1. Nd3VO4Se3 [Pm]: r2SCAN meta-GGA (remark: 4f levels left out) computed least direct gap 0.80 eV
2. CuO [I4/m]: HSE06 hybrid DFT computed least direct gap 3.07 eV
3. rubidium lithium aluminum hydride Rb2LiAl3H12 [R-3m]: HSE06 hybrid DFT computed least direct gap 4.19 eV, computed band gap with spin-orbit coupling 4.19 eV
4. SrGe2As2 [R-3m]: HSE06 hybrid DFT computed least direct gap 0.14 eV, computed band gap with spin-orbit coupling 0.09 eV, computed least direct gap with spin-orbit coupling 0.12 eV
5. RbEuMnO3 [Cmcm]: HSE06 hybrid DFT computed least direct gap 1.74 eV
6. Ag2TiTe3O12 [C2/m]: HSE06 hybrid DFT computed least direct gap 2.67 eV, computed band gap with spin-orbit coupling 2.47 eV, computed least direct gap with spin-orbit coupling 2.57 eV
7. Ca2VO3 [P-3m1]: GW (G0W0 from r2SCAN) computed least direct gap 3.03 eV, computed band gap with spin-orbit coupling 3.01 eV, quasiparticle weight at valence top 0.68, quasiparticle weight at conduction bottom 0.77
8. Na5TlF8 [I-4]: HSE06 hybrid DFT computed least direct gap 5.29 eV, computed band gap with spin-orbit coupling 5.29 eV, computed least direct gap with spin-orbit coupling 5.29 eV
9. copper technetium fluoride CuTcF7 [C2/c]: HSE06 hybrid DFT computed least direct gap 2.31 eV
10. Nd2NCl2F [Ibam]: HSE06 hybrid DFT (remark: 4f levels left out) computed least direct gap 3.76 eV
11. strontium yttrium copper telluride SrYCuTe3 [Pnma]: r2SCAN+rVV10 computed least direct gap 0.84 eV, computed band gap with spin-orbit coupling 0.65 eV
12. NaCl-type PrN: HSE06 hybrid DFT (remark: 4f levels left out) computed least direct gap 0.63 eV [measured: smallest direct gap = 1.03 eV (optical absorption edge)]
13. Rb3I2Br [Immm]: HSE06 hybrid DFT computed least direct gap 4.92 eV, computed band gap with spin-orbit coupling 4.62 eV, computed least direct gap with spin-orbit coupling 4.62 eV
14. KNbH2Cl8 [P-1]: HSE06 hybrid DFT computed least direct gap 3.55 eV, computed band gap with spin-orbit coupling 3.45 eV
15. Ba3AsN [P63/mmc]: r2SCAN+rVV10 computed least direct gap 1.06 eV
16. RbUTiO5 [C2/c]: r2SCAN+U computed least direct gap 2.49 eV, computed band gap with spin-orbit coupling 2.17 eV